Computed values

We ran BLYP+U on K2CdGeO4 (I-4) (remark: doubtful: it relaxed to a cell whose proportions differ from the given one's by over 8%) and found that its calculated band gap is 2.21 eV. When rhombohedral RuCu5 (#155) is calculated with LDA, the calculated band gap is 0.00 eV. When tetragonal BaO2 (I4/mmm) (-4.5% biaxial strain in the (110) plane) is calculated with HSE06, the calculated band gap is 3.72 eV. We ran HISS+SOC on MgHg4STe4 (I-4m2) (at 1.5 GPa) and found that its calculated band gap is 0.68 eV. We ran RS-DDH on monoclinic SrPb5Te6 (#12) (at 4.5 GPa) and found that its calculated band gap is 1.22 eV. We ran MS-B86bl on rhombohedral BaPdCuSi (#160) and found that its calculated band gap is 0.00 eV. When trigonal ordered PbGe0.5Sn0.5 (#156) is calculated with r2SCAN, the calculated band gap is 0.00 eV. We ran evGW@r²SCAN on As4Se3Te3 (Cm) (-1% biaxial strain in the (100) plane) and found that its calculated band gap is 0.80 eV. In experiments on unstrained As2Se1.5Te1.5 (alloy, amorphous), the optical gap is 0.94 eV (optical absorption edge). We ran r2SCAN on rhombohedral Na2LaO6I (#148) (+2% biaxial strain in the (11-20) plane, other dimensions held) and found that its calculated band gap is 3.22 eV. We ran LDA on rhombohedral ordered Cd0.75Zn0.25Se (#160) and found that its calculated band gap is 0.35 eV. We ran r2SCAN on trigonal AcHgO6I (#149) (+3% biaxial strain in the (10-10) plane) and found that its calculated band gap is 1.94 eV. We ran r2SCAN on orthorhombic InAl3PAs3 (#25) (at 2 GPa) and found that its calculated band gap is 1.57 eV. We ran RS-DDH on tetragonal Cd3S2Se (#115) and found that its calculated band gap is 1.96 eV. When Pb2ZnSnS4 (Pmm2) is calculated with HISS, the calculated band gap is 0.19 eV. When AlBN2 (P-4m2) (-0.75% biaxial strain in the (110) plane) is calculated with r2SCAN, the calculated band gap is 3.56 eV. When RuZn2Al6 (P-62m) is calculated with r2SCAN, the calculated band gap is 0.00 eV. When rhombohedral Mg2NCl (#166) is calculated with HSE06, the calculated band gap is 3.61 eV. When L10 MnNi (P4/mmm) is calculated with HSE06 (remark: doubtful: it relaxed to a cell whose proportions differ from the given one's by over 8%), the calculated band gap is 0.00 eV. Measurements on MnNi (L1_0, P4/mmm) find a band gap of 0 eV (a metal, no gap). We ran HSE06 on cubic RbBaSb (#216) and found that its calculated band gap is 1.60 eV. We ran WC on orthorhombic Sc2NiZn (#38) (on the lattice of Y2NiZn) and found that its calculated band gap is 0.00 eV. When trigonal MgZn5O6 (#164) (+1% uniaxial strain along [0001]) is calculated with B3LYP, the calculated band gap is 3.47 eV. When Al3PSb2 (I-4m2) is calculated with HSE06, the calculated band gap is 1.48 eV. When rhombohedral WSSe (#160) (at 6 GPa) is calculated with DD-RSH-CAM, the calculated band gap is 1.11 eV. Experiment gives WSSe (R3m) an optical gap of 1.77 eV (film, 1 layer, 295 K, micro-photoluminescence peak). We ran HSE06 on rhombohedral Ba2SrW2O9 (#166) (+3.38% shear strain between [1-100] and [0001]) and found that its calculated band gap is 4.12 eV.